crystal & space group & case & method & remark & result & experiment \\
\hline
YPt3As & #107 & Au_{Pt} defect (8-fold site), on 1 of 15 sublattice sites & N12 & - & electronic density of states near the Fermi level (within about 0.4 eV) 0.473 states/eV per atom & - \\
ordered Cd0.5Zn0.5Se0.75Te0.25 & #8 & Br_{Se} defect (site 1 of 6), on 1 of 12 sublattice sites & DFT (LDA) & doubtful: it includes the strain energy of another functional's geometry & ΔE_sub 0.66 eV & - \\
W2SeTe3 & - & sheet & HSEsol & doubtful & IP 5.35 eV & - \\
antifluorite Mg2Si & - & Nb_{Mg} defect, x_Nb = 6.25% & DFT (r2SCAN) & doubtful: the moment doesn't fit the electron count, so bands are partly filled on this k-mesh & total spin magnetic moment of the cell 2.786 μ_B; highest spin moment of any atom 1.421 μ_B & - \\
tetragonal CaTiO3 & I4/mcm & - & MACE-MPA-0 (machine-learned potential) & - & ΔE_f -3.28 eV atom⁻¹ & CaTiO3 (Pnma): formation enthalpy -1661 kJ/mol (298 K, Kubaschewski's thermochemical tables) \\
Hf6GaBi2 & #189 & (10-10) surface, film thickness 19.7 Å & SevenNet-l3i5 (machine-learned potential) & - & E_surf 0.80 J/m2 & - \\
YScN2 & #12 & (010) surface, film thickness 5.0 Å & DFT (r2SCAN) & doubtful: the gap is so narrow that the bands may be crossed or inverted & theoretical electronic band gap 0.04 eV & - \\
Zr2ZnN & R-3m & - & HSE12s & - & electronic density of states near the Fermi level (within about 0.4 eV) 0.369 states/eV per atom & - \\
CdI2 & R-3m & sheet, 3 layers & r2SCAN+D3(BJ) & - & cleavage energy E_cl 0.20 J/m2 & - \\
Ru2CoCuAl2 & #123 & (110) surface, film thickness 4.1 Å & hybrid DFT (HSE06) & doubtful & vacuum work function 4.36 eV & - \\
Zr2TiS6 & P-3m1 & neutral Zr vacancy, 36-atom cell & DFT (LDA) & doubtful: the moment doesn't fit the electron count, so bands are partly filled on this k-mesh & total spin magnetic moment of the cell 0.666 μ_B; highest spin moment of any atom 0.145 μ_B & - \\
Ti5Mo3 & #25 & - & r2SCAN+SOC & - & ΔE_f -0.05 eV atom⁻¹ & - \\
Li2FeBr4 & #65 & Bi_{Fe} defect, on 1 of 4 sublattice sites & DFT (r2SCAN) & - & cell parameter a 7.808 Å; b lattice parameter 11.16 Å; unit-cell parameter c 3.866 Å; average distance from the impurity site to the 6 nearest atoms 2.857 Å; ΔV_atom/V_atom 3.507 % & - \\
Zr2PtSi2 & Immm & - & DFT (PBEsol) & - & electronic density of states near the Fermi level (within about 0.4 eV) 0.546 states/eV per atom & - \\
Mo5Al3 & I4/mcm & - & optB88-vdW & - & electronic density of states near the Fermi level (within about 0.4 eV) 0.623 states/eV per atom & - \\
Ra2IrNiO6 & Fm-3m & - & SCAN0 & doubtful & theoretical widest DOS gap near the Fermi level E_F 2.379 eV; theoretical occupied-unoccupied gap 2.379 eV; highest spin moment of any atom 1.813 μ_B & - \\
ZnSiO3 & #72 & Nb_{Zn} defect, x_Nb = 25% & r2SCAN0 & doubtful: differences from other cells or methods may come from unequal k-meshes, smearings or other settings & highest spin moment of any atom 1.446 μ_B & - \\
ZrS2Br2 & - & nanosheet & r2SCAN+D3(BJ)-ATM & - & IP 6.43 eV & - \\
Ag2Al & #15 & (001) surface, film thickness 4.6 Å & DFT (PBEsol) & doubtful & vacuum work function 4.63 eV & - \\
BaAuZnIn & #160 & Ge_{In} defect, on 1 of 8 sublattice sites & DFT (PBEsol) & - & electronic density of states near the Fermi level (within about 0.4 eV) 0.628 states/eV per atom & - \\
hexagonal Gd2O2S & #164 & N_{O} defect, x_N = 8.33% & DFT (PBEsol) & - & total spin magnetic moment of the cell 83 μ_B; highest spin moment of any atom 6.776 μ_B & - \\
SbSeCl & #166 & nanosheet, 1 monolayer & HSE06+D3 & - & cleavage energy E_cl 0.17 J/m2 & - \\
W2Mo3Se10 & Cm & - & r2SCAN+D3(BJ) & - & average volume per atom 20.5 Å³/atom & - \\
CdInAsS & #160 & (11-20) surface, film thickness 12.7 Å & DFT (LDA) & - & theoretical electronic band gap 0.83 eV & - \\
wolframite-type MgMoO4 & P2/c & (010) surface, 17.1 Å film & hybrid DFT (HSE06) & - & mean distance to the closest neighbouring atom 1.832 Å; slab thickness between the outermost nuclei 15.74 Å; closest atom–atom distance 1.745 Å & - \\
Cd2ZnSSe2 & #36 & (110) surface, film thickness 18.6 Å & hybrid DFT (HSE06) & - & electron affinity (EA) 4.40 eV & - \\
ordered CdSe0.2Te0.8 & #44 & (010) surface, film thickness 11.3 Å & DFT (PBEsol) & - & electron affinity (EA) 4.12 eV & - \\
Ir8Pt & #139 & - & vdW-DF2 & - & electronic density of states near the Fermi level (within about 0.4 eV) 1.048 states/eV per atom & - \\
La2Pd5Zn2 & #123 & Zn_{i}^{0} defect, 36-site supercell & DFT (PBEsol) & - & electronic density of states near the Fermi level (within about 0.4 eV) 0.398 states/eV per atom & - \\
LaPbO2Cl & #11 & Ba_{La} defect, on 1 of 6 sublattice sites & hybrid DFT (HSE06) & - & theoretical widest DOS gap near the Fermi level E_F 3.446 eV; theoretical occupied-unoccupied gap 0.849 eV; total spin magnetic moment of the cell 1 μ_B; highest spin moment of any atom 0.260 μ_B & - \\
ScHfN2 & #194 & C_{N} defect, on 1 of 16 sublattice sites & AM05 & - & electronic density of states near the Fermi level (within about 0.4 eV) 0.256 states/eV per atom & - \\
ordered Na0.25Li0.75TiIrSn & #215 & - & DFT (PBEsol) & - & energy at which optical absorption first reaches 10 per micrometre 1.523 eV; reflectivity at 589 nm 60.05 %; refractive index at 589 nm 5.235; extinction coefficient at 589 nm 3.679; refractive index at 193 nm 1.652; extinction coefficient at 193 nm 2.322 & - \\